crystal	space group	system	method	remark	result	expt.
petedunnite (CaZnSi₂O₆)	-	-	DD-r2SCANH with spin-orbit coupling	-	calculated band gap 8.10 eV	-
Rb₃AlO₃	C2/m	-	r²SCAN	-	binding energy of a hydrogen-like donor 122.3 meV; orbital radius of a hydrogen-like donor 7.5 Å; static permittivity that screens a point charge 8.7	-
Mg₂GeSe₄	I4̄	-	the study of doping limits (r2SCAN+rVV10, against HSE06's band edges)	-	n-type doping limit below the conduction-band bottom 0.33 eV; p-type doping limit above the valence-band top 0.68 eV	-
ZrTi3Sb2	I4mm	(001) surface	r²SCAN	-	adsorption energy of H by r2SCAN -0.467 eV	-
Ca₄OsN₄(0 1 1̄)	P1̄	-	r²SCAN	-	surface energy 0.99 J/m²	-
ordered Cd₀.₅Zn₀.₅Se	I4̄2d	-	HSE06	-	calculated least direct gap 1.86 eV; calculated band gap with spin-orbit coupling 1.73 eV	Cd0.5Zn0.5Se (alloy, F-43m): band gap = 2.1 eV (experimental value quoted from Adachi's 2009 compilation)
AgZnInSe3	Cm	C on Ag's site	r2SCAN+rVV10, against HSE06's band edges	-	defect's donor level, below the conduction-band bottom 0.75 eV; defect's deepest level, from the nearer band edge 0.20 eV	-
CaMg₂Bi₂	P3̄m1	-	HSE06	-	calculated least direct gap 1.06 eV; calculated band gap with spin-orbit coupling 0.45 eV	-
Sc₆MoO₁₂	R3̄	-	HSE06	-	calculated band gap 3.80 eV	-
Lu₁₆Cu₁₅NbO₄₈	P1̄	-	r2SCAN+U	the magnetic order is undecided	magnetic moment 0.03 μB per atom	-
LaCu2Ge2	I4/mmm	-	r²SCAN	-	bulk modulus 102 GPa	-
Co₅Al₄Ge(0 0 1)	P4/mmm	-	r²SCAN	-	surface energy 1.67 J/m²	-
LaAuCd	P-62m	-	r²SCAN	-	shear modulus 24 GPa; Young's modulus 64 GPa	-
fluorite-type MgF₂	-	-	r²SCAN	-	magnetic moment 0.00 μB per atom	-
Ag₈Mg₃Ga₄NbF₂₈	P1	-	r²SCAN	-	bulk modulus 53 GPa	-
Cd₃BeO₄	Pmn2₁	-	HSE06	-	magnetic moment 0.00 μB per atom	-
AgZn2F5	Cmcm	(010) surface	r2SCAN+rVV10	-	surface energy 0.63 J/m²	-
ordered ZnTe₀.₅Se₀.₅	R3m	point defect As_{Se}	the study of a defect (r2SCAN+rVV10, against HSE06's band edges)	-	defect's formation energy in mid-gap, under the growth that favours it -0.05 eV; defect's formation energy in mid-gap on its cheapest site, under the growth that favours it -0.05 eV	-
Pd₃Se₄(1 1 1)	Fd3̄m	slab: large	r²SCAN	-	adsorption energy of OOH by r2SCAN 3.81 eV	-
CsErZnSe₃	Cmcm	-	HSE06	4f levels left out	calculated least direct gap 3.14 eV; calculated band gap with spin-orbit coupling 3.00 eV	optical gap = 2.56 eV (for the face normal to the 10.9 Å axis, at an unstated temperature, by optical absorption, on a single crystal)
ScCrO₃	R3̄	ion: Cu, by: interstitial, directions: 1	a search for hops corrected in HSE06 (with a learned potential, which alone relaxed some or all structures)	-	migration barrier for interstitial Cu along the easiest path, by HSE06 1.565 eV	-
Na₃SrTa₄O₁₂(1 0 0)	Amm2	-	r²SCAN	-	work function 2.13 eV	-
beta1-Cu₃Al	-	-	r²SCAN	-	mean energy of a set of vacancies 0.45 eV	-
BaCaMg2P2F2	P4/nmm	-	an estimate of Ce³⁺'s light (r2SCAN+U ΔSCF and a learned potential's force constants, scaled to measurement)	-	estimated energy of Ce³⁺'s 5d-4f emission 2.38 eV	-